orthorhombic strontium peroxide in Cmcm, +2% isotropic strain within the (001) plane | r2SCAN meta-GGA | lattice parameter along the a axis 5.281 Å | lattice constant b 8.402 Å | c lattice constant 4.856 Å | crystal density 3.688 g/cm3 | mean distance to the closest neighbouring atom 1.852 Å | minimum first-shell distance around Sr 2.552 Å; vs lab value: unstrained SrO2 (I4/mmm): density = 4.78 g/cm³
zinc-blende Si0.5Ge0.5 | HSE06 hybrid DFT | lattice parameter along the a axis 5.551 Å | crystal density 3.911 g/cm3 | mean distance to the closest neighbouring atom 2.404 Å | minimum first-shell distance around Ge 2.404 Å | longest Ge–neighbour distance in the first coordination sphere 2.404 Å
trigonal La3LuO6 in P3m1, +1.2% [0001] uniaxial strain | r2SCAN meta-GGA | lattice parameter along the a axis 3.842 Å | c lattice constant 12.20 Å | crystal density 7.322 g/cm3 | mean distance to the closest neighbouring atom 2.354 Å | minimum first-shell distance around Lu 2.162 Å | longest Lu–neighbour distance in the first coordination sphere 2.257 Å
cubic BHfRh3 in Pm-3m | r2SCAN meta-GGA | lattice parameter along the a axis 4.096 Å | crystal density 12.03 g/cm3 | mean distance to the closest neighbouring atom 2.218 Å
trigonal Ca2S3Y in P-3m1, +3% [0001] uniaxial strain | r2SCAN meta-GGA | lattice parameter along the a axis 3.931 Å | c lattice constant 10.11 Å | crystal density 3.256 g/cm3 | mean distance to the closest neighbouring atom 2.814 Å | minimum first-shell distance around S 2.798 Å | longest S–neighbour distance in the first coordination sphere 2.853 Å
cubic PRhSe in P213 | HSE06 hybrid DFT | lattice parameter along the a axis 5.787 Å | crystal density 7.294 g/cm3 | mean distance to the closest neighbouring atom 2.315 Å; vs lab value: a = 5.795 Å (pyrite type, 298 K, ordered), density = 7.26 g/cm³ (pyrite type, 298 K, ordered, X-ray density)
orthorhombic In2Rh in Cmc21, +1.5% [001] uniaxial strain | r2SCAN meta-GGA | lattice parameter along the a axis 3.033 Å | lattice constant b 12.98 Å | c lattice constant 6.759 Å | crystal density 8.304 g/cm3 | mean distance to the closest neighbouring atom 2.675 Å | minimum first-shell distance around In 2.661 Å
Y4N2S2Se in C2/m | HSE06 hybrid DFT | lattice parameter along the a axis 12.97 Å | lattice constant b 3.843 Å | c lattice constant 10.01 Å | crystal density 4.470 g/cm3 | mean distance to the closest neighbouring atom 2.367 Å | cell angle beta (conventional cell) 128.3 °
rhombohedral ILiMgTe in R3m | r2SCAN meta-GGA | lattice parameter along the a axis 4.557 Å | c lattice constant 22.31 Å | crystal density 3.548 g/cm3 | mean distance to the closest neighbouring atom 2.762 Å
tetragonal Au2BiIn2Sb in P-4m2 | r2SCAN meta-GGA | lattice parameter along the a axis 4.779 Å | c lattice constant 6.766 Å | crystal density 10.26 g/cm3 | mean distance to the closest neighbouring atom 2.901 Å | minimum first-shell distance around Sb 3.018 Å | longest Sb–neighbour distance in the first coordination sphere 3.383 Å
monoclinic ordered Cd0.25Hg0.5Zn0.25S in Cm | HSE06 hybrid DFT | lattice parameter along the a axis 13.59 Å | lattice constant b 4.080 Å | c lattice constant 7.089 Å | crystal density 6.063 g/cm3 | mean distance to the closest neighbouring atom 2.453 Å | cell angle beta (conventional cell) 99.80 °
LuCd in R-3m | r2SCAN meta-GGA | lattice parameter along the a axis 5.163 Å | c lattice constant 6.316 Å | crystal density 9.819 g/cm3 | mean distance to the closest neighbouring atom 3.158 Å | mean separation ⟨d⟩ between lutetium and its 8 closest neighbors 3.160 Å
alpha-zinc pyrovanadate, -1.5% [001] uniaxial strain | r2SCAN meta-GGA | lattice parameter along the a axis 7.476 Å | lattice constant b 8.319 Å | c lattice constant 9.946 Å | crystal density 3.973 g/cm3 | mean distance to the closest neighbouring atom 1.740 Å | minimum first-shell distance around Zn 1.939 Å; vs lab value: Zn2V2O7 (C2/c): a = 7.434, b = 8.325, c = 10.095 Å (powder X-ray diffraction, on the paper's own axes)
trigonal Ga6PSb5 in P3m1 | r2SCAN meta-GGA | lattice parameter along the a axis 4.247 Å | c lattice constant 21.02 Å | crystal density 5.351 g/cm3 | mean distance to the closest neighbouring atom 2.577 Å
tetragonal Al6MoZr in P4/mmm | r2SCAN meta-GGA | lattice parameter along the a axis 3.857 Å | c lattice constant 8.614 Å | crystal density 4.524 g/cm3 | mean distance to the closest neighbouring atom 2.727 Å
hexagonal LaPRh in P63/mmc | r2SCAN meta-GGA | lattice parameter along the a axis 4.119 Å | c lattice constant 8.429 Å | crystal density 7.314 g/cm3 | mean distance to the closest neighbouring atom 2.645 Å
rhombohedral barium metaplumbate in R-3 | r2SCAN meta-GGA | lattice parameter along the a axis 5.929 Å | c lattice constant 17.23 Å | crystal density 7.456 g/cm3 | mean distance to the closest neighbouring atom 2.262 Å; vs lab value: BaPbO3 (perovskite type): density = 8.352 g/cm³ (X-ray cell volume)
alpha-krypton difluoride, at 8 gigapascals | HSE06+D3 | lattice parameter along the a axis 3.726 Å | c lattice constant 6.290 Å | crystal density 4.633 g/cm3 | mean distance to the closest neighbouring atom 1.865 Å | minimum first-shell distance around Kr 1.865 Å | longest Kr–neighbour distance in the first coordination sphere 1.865 Å; vs lab value: KrF2 (I4/mmm) at ambient pressure: a = 4.179, c = 6.489 Å (single crystal, 148 K, single-crystal X-ray diffraction); KrF2 (solid) at ambient pressure: density = 3.24 g/cm³
trigonal Ca2F6Mg in P-31m | r2SCAN meta-GGA | lattice parameter along the a axis 5.624 Å | c lattice constant 4.405 Å | crystal density 3.007 g/cm3 | mean distance to the closest neighbouring atom 2.083 Å | minimum first-shell distance around F 2.033 Å | longest F–neighbour distance in the first coordination sphere 2.255 Å
orthorhombic BCV2 in Amm2 | r2SCAN meta-GGA | lattice parameter along the a axis 2.867 Å | lattice constant b 3.041 Å | c lattice constant 7.849 Å | crystal density 6.052 g/cm3 | mean distance to the closest neighbouring atom 1.959 Å
rhombohedral ordered GeS0.25Se0.25Te0.5 in R3m, at 4.5 gigapascals | r2SCAN meta-GGA | lattice parameter along the a axis 3.961 Å | c lattice constant 39.83 Å | crystal density 6.045 g/cm3 | mean distance to the closest neighbouring atom 2.685 Å | minimum first-shell distance around Ge 2.568 Å | longest Ge–neighbour distance in the first coordination sphere 3.067 Å
rhombohedral C2LiLuO6 in R-3, +1.6% [0001] uniaxial strain | r2SCAN meta-GGA | lattice parameter along the a axis 4.787 Å | c lattice constant 15.87 Å | crystal density 4.778 g/cm3 | mean distance to the closest neighbouring atom 1.470 Å | minimum first-shell distance around Li 2.188 Å | longest Li–neighbour distance in the first coordination sphere 2.188 Å
Cd2SeTe in I-42d | HSE06 hybrid DFT | lattice parameter along the a axis 6.354 Å | c lattice constant 12.69 Å | crystal density 5.593 g/cm3 | mean distance to the closest neighbouring atom 2.713 Å | minimum first-shell distance around Te 2.831 Å | longest Te–neighbour distance in the first coordination sphere 2.831 Å
tetragonal zirconia | r2SCAN meta-GGA | lattice parameter along the a axis 3.603 Å | c lattice constant 5.225 Å | crystal density 6.032 g/cm3 | mean distance to the closest neighbouring atom 2.077 Å | minimum first-shell distance around Zr 2.077 Å | longest Zr–neighbour distance in the first coordination sphere 2.077 Å; vs lab value: a = 3.596, c = 5.177 Å (diffraction), density = 6.09 g/cm³ (tetragonal, ceramic, Y2O3-stabilised)
SnPtS2Se2 in P-3m1 | r²SCAN+rVV10 | lattice parameter along the a axis 3.687 Å | c lattice constant 11.51 Å | crystal density 6.567 g/cm3 | mean distance to the closest neighbouring atom 2.543 Å | mean separation ⟨d⟩ between tin and its 6 closest neighbors 2.581 Å
monoclinic AgBaSbSe3 in P21/m | r2SCAN meta-GGA | lattice parameter along the a axis 8.663 Å | lattice constant b 4.288 Å | c lattice constant 9.533 Å | crystal density 5.884 g/cm3 | mean distance to the closest neighbouring atom 2.838 Å | cell angle beta (conventional cell) 105.8 °
cubic BaF2 in Fm-3m, started as fluorite | r2SCAN meta-GGA | lattice parameter along the a axis 6.195 Å | crystal density 4.898 g/cm3 | mean distance to the closest neighbouring atom 2.683 Å | minimum distance from Ba to any other atom 2.683 Å; vs lab value: a = 6.2 Å (cF12), density = 4.89 g/cm³ (undoped)
trigonal SSe2Sr3 in P-3m1, -0.5% [1-100] uniaxial strain | HSE06 hybrid DFT | lattice parameter along the a axis 4.362 Å | c lattice constant 10.75 Å | crystal density 4.234 g/cm3 | mean distance to the closest neighbouring atom 3.078 Å | minimum first-shell distance around S 3.043 Å | longest S–neighbour distance in the first coordination sphere 3.051 Å
ZrSeTe in P3m1 | r²SCAN+D3(BJ) | lattice parameter along the a axis 3.886 Å | c lattice constant 6.481 Å | crystal density 5.836 g/cm3 | mean distance to the closest neighbouring atom 2.759 Å | mean separation ⟨d⟩ between zirconium and its 6 closest neighbors 2.797 Å
orthorhombic CuIn3La in Fmm2 | r2SCAN meta-GGA | lattice parameter along the a axis 6.451 Å | lattice constant b 6.461 Å | c lattice constant 11.48 Å | crystal density 7.590 g/cm3 | mean distance to the closest neighbouring atom 2.731 Å | mean separation ⟨d⟩ between lanthanum and its 16 closest neighbors 3.569 Å
TlGaCl2F4 in C2/m | r2SCAN meta-GGA | lattice parameter along the a axis 9.748 Å | lattice constant b 6.342 Å | c lattice constant 4.930 Å | crystal density 5.298 g/cm3 | mean distance to the closest neighbouring atom 2.056 Å | cell angle beta (conventional cell) 120.0 °
TiSn3S6Te2 in P3m1 | r²SCAN+D3(BJ) | lattice parameter along the a axis 3.692 Å | c lattice constant 24.64 Å | crystal density 4.862 g/cm3 | mean distance to the closest neighbouring atom 2.598 Å | minimum first-shell distance around Te 2.814 Å | longest Te–neighbour distance in the first coordination sphere 2.885 Å